Q: What does PBE give for a neutral O vacancy (6-fold site) in tetragonal Ba<sub>2</sub>PbTiO<sub>6</sub> (P4mm) (40-site supercell)?
A: The average outward displacement of the defect's nearest neighbors is -0.123 Å and the largest host-atom relaxation distance is 0.361 Å.

Q: What does CHGNet 0.3.0 (machine-learned potential) give for face-centered cubic Pt?
A: The atomic volume is 15.7 Å^3/atom.
In the lab, it shows a volume of 15.08 Å³/atom (diffraction).

Task: estimate the PBEsol result for a Mn atom occupying a Fe lattice site in marcasite-type FeSe<sub>2</sub> (Pnnm) (site fraction 1/8) (remark: doubtful).
Answer: net μ<sub>spin</sub> per cell 0.994 μB and largest local magnetic moment (spin contribution) 1.169 μB

Task: estimate the PBE result for scheelite LaNbO<sub>4</sub>.
Answer: atomic volume 14.5 Å^3/atom
When LaNbO4 (C2/c) is measured, the volume is 13.95 Å³/atom (diffraction).